Simulation summary

Within r²SCAN+rVV10, orthorhombic AlCNSi (Pmn2_1, orthorhombic) is found to have a bulk modulus of 220 GPa.
cubic Cd6O8Pd (Fm-3m, cubic) (temperature: 300) was studied in hybrid DFT (HSE06), where its lattice thermal conductivity along c at 300 K by the Boltzmann equation in HSE06 equals 4.69 W/(m K).
rhombohedral Mo2O3 (dimolybdenum trioxide) (R-3c, rhombohedral) was studied in DFT (r2SCAN) (remark: without scattering by electrons), where its lattice thermal conductivity along a at 300 K by the Boltzmann equation in r2SCAN equals 34.45 W/(m K), its lattice thermal conductivity along b at 300 K by the Boltzmann equation in r2SCAN equals 34.45 W/(m K), its lattice thermal conductivity along c at 300 K by the Boltzmann equation in r2SCAN equals 48.44 W/(m K), its mean lattice thermal conductivity with one isotope of each element at 300 K by the Boltzmann equation in r2SCAN equals 43.76 W/(m K) and its lattice thermal conductivity in its best direction at 300 K by the Boltzmann equation in r2SCAN equals 48.44 W/(m K).
monoclinic Zn3(PO4)2 (trizinc diphosphate) (C2/c, monoclinic) was studied in r²SCAN+rVV10, where its volume equals 11.6 Å³ per atom. Experiment gives it a volume of 12.80 Å³/atom (diffraction).
The (001) surface of RbBiSiS4 (P21/c) was studied in DFT (r2SCAN), where its ionization energy equals 4.26 eV.
Within AMSET without the carriers' screening of phonons (r²SCAN's bands fitted to HSE06's, with spin-orbit coupling), tetragonal Ga2GeTe (I-42d, tetragonal) is found to have a Seebeck coefficient with 10¹⁹ electrons per cm³ at 300 K by AMSET of -142 μV/K, a rate at which polar phonons scatter electrons in the pure crystal at 300 K of 4.8 per ps, a share of polar phonons in the pure crystal's scattering of electrons at 300 K of 88 % and a conductivity with 10¹⁹ electrons per cm³ at 300 K by AMSET of 1329 S/cm.
The (10-11) surface plane of trigonal As2Be2Ca (P-3m1, trigonal) was studied in DFT (r2SCAN), where its surface energy equals 0.47 J/m².
Within DFT (r2SCAN), cubic Pd13Te3 (Fd-3m, cubic) is found to have a plasma energy in r2SCAN of 3.69 eV, a resistivity at 300 K of a square wire 8 nm wide in r2SCAN of 67.6 μΩ cm, a phonon-limited resistivity at 77 K by Ziman's formula in r2SCAN of 10.15 μΩ cm, a Drude lifetime of the electrons at 300 K of 7.6 fs, a rise of the phonon-limited resistivity with temperature at 300 K in r2SCAN of 0.343 % per K and a ratio of the highest to the lowest resistivity by direction in r2SCAN of 1.00.
Within r²SCAN with the coupling to phonons, hexagonal MoNZr (P-62m, hexagonal) is found to have a Sommerfeld coefficient γ in r2SCAN, with any correction for spin-orbit coupling of 3.98 mJ/(mol K²).
monoclinic LuOF (lutetium oxide fluoride) (P2_1/c, monoclinic) was studied in r²SCAN+rVV10, where its formation energy equals -4.20 eV per atom.
cubic BiCTi3 (Pm-3m, cubic) was studied in DFT (r2SCAN), where its shear modulus equals 38 GPa and its Young's modulus equals 105 GPa.
tetragonal CuIn3P2Te2 (P-4m2, tetragonal) was studied in r²SCAN+rVV10, where its volume equals 27.6 Å³ per atom.
Within DFT (r2SCAN), BiScO4 (P2/c) is found to have a magnetic moment of 0.00 μB per atom.
Within DD-r²SCANH with spin-orbit coupling, monoclinic Nb2O6Sc (P2_1/c, monoclinic) is found to have an excess of the least direct gap over the band gap by DD-r2SCANH of 0.05 eV.
BaGe2O5 (Cmce) was studied in derived from AMSET without the carriers' screening of phonons (r²SCAN's bands fitted to HSE06's, with spin-orbit coupling), and from the phonons' Boltzmann equation (r²SCAN), where its peak figure of merit with electrons at 900 K for the lattice scaled from 300 K equals 0.104.
tetragonal CuLa2Ni4Sb3 (P-4m2, tetragonal) was studied in DFT (r2SCAN), where its volume equals 19.1 Å³ per atom.
Within r²SCAN+rVV10, for the best-conducting or the mean polarisation, monoclinic Au2PtSn4 (C2/m, monoclinic) is found to have an energy of the lowest plasmon for the best-conducting or the mean polarisation of 13.92 eV.
CuPdF4 (P21/c) was studied in DFT (r2SCAN) (remark: the magnetic order is undecided), where its largest atomic moment equals 0.71 μB, its magnetisation equals 0.15 T and its lead of parallel spins over the best other order equals 1 meV per magnetic atom.
tetragonal As2Na2OTi2 (I4/mmm, tetragonal) was studied in DFT (r2SCAN), where its volume equals 18.0 Å³ per atom.
MgCdTe2 (R3m) was studied in r²SCAN+rVV10, where its volume equals 34.0 Å³ per atom.
orthorhombic AgInSSe (I2_12_12_1, orthorhombic) was studied in hybrid DFT (HSE06), where its lattice thermal conductivity along a at 300 K by the Boltzmann equation in HSE06 equals 1.08 W/(m K), its lattice thermal conductivity along b at 300 K by the Boltzmann equation in HSE06 equals 1.48 W/(m K), its lattice thermal conductivity along c at 300 K by the Boltzmann equation in HSE06 equals 1.45 W/(m K), its free path beyond which half of the heat is carried at 300 K by the Boltzmann equation in HSE06 equals 56.5 nm, its mean lattice thermal conductivity with one isotope of each element at 300 K by the Boltzmann equation in HSE06 equals 1.34 W/(m K) and its share of the heat-carrying phonons' scattering that is by four-phonon collisions at 300 K by the Boltzmann equation in HSE06 equals 30.6 %.
tetragonal Ta2Te (P4/nmm, tetragonal) was studied in vdW-DF3-opt2, where its formation energy equals -0.21 eV per atom.
CaPb3 (Pm-3m) was studied in PBEsol, harmonic, where its lowest optical phonon at Γ (negative if imaginary) by PBEsol equals 37 cm⁻¹, its highest phonon at Γ without the LO shift by PBEsol equals 154 cm⁻¹, its lowest phonon among the waves that double the cell (negative if imaginary) by PBEsol equals 37 cm⁻¹, its most imaginary phonon (negative, or 0 if there is none) by PBEsol equals 0 cm⁻¹, its top of the phonon spectrum by PBEsol equals 156 cm⁻¹ and its mean phonon frequency by PBEsol equals 79 cm⁻¹.
double perovskite Cl6Cs2MoNa was studied in hybrid DFT (HSE06), where its largest atomic moment equals 2.09 μB, its magnetisation equals 0.00 T and its lead of parallel spins over the best other order equals -2 meV per magnetic atom.
rhombohedral Ag5Pd3 (R-3m, rhombohedral) was studied in rev-vdW-DF2, where its density equals 10.96 g/cm³, its energy above competing phases equals 3 meV/atom and its states at Fermi level equals 0.38 per eV per atom.
Within DFT (r2SCAN), rhombohedral AsCuGeSe (R3m, rhombohedral) is found to have a free path beyond which half of the heat is carried at 300 K by the Boltzmann equation in r2SCAN of 126.4 nm and a share of the heat-carrying phonons' scattering that is by four-phonon collisions in r2SCAN at 300 K of 12.9 %.
CuAu-I In0.5Al0.5As was studied in HSEsol, where its volume equals 24.9 Å³ per atom.
monoclinic O6ScV2 (P2_1, monoclinic) (temperature: 300, grain: 20) was studied in Boltzmann equation in r²SCAN+U, where its mean width of the phonons, as a share of their frequency, at 300 K by the Boltzmann equation in r2SCAN+U equals 3.09 % and its share of the lattice thermal conductivity that is tunnelling between modes at 300 K by the Boltzmann equation in r2SCAN+U equals 20.45 %.
trigonal As2MgO6 (P-31m, trigonal) was studied in r²SCAN with the gap of HSE06, with independent particles, where its film's extinction coefficient k at 365 nm equals 0.00 and its film's refractive index n at 365 nm equals 1.89.
orthorhombic calcium ferrate(IV) was studied in DFT (r2SCAN) (remark: the magnetic order is undecided), where its magnetisation equals 0.86 T, its size of the spin polarisation at Fermi level equals 2 % and its lead of parallel spins over the best other order equals 1 meV per magnetic atom.
Within DFT (r2SCAN), triclinic MnH6C2P2O6 (P-1, triclinic) is found to have a computed band gap of 3.85 eV.
YRu3B2 (P6/mmm) (gap: HSE06) was studied in Meep, on r²SCAN, where its mask's difference in best focus between two pitches equals 6.0 nm and its contrast of the mask's dense lines equals 97.5 %.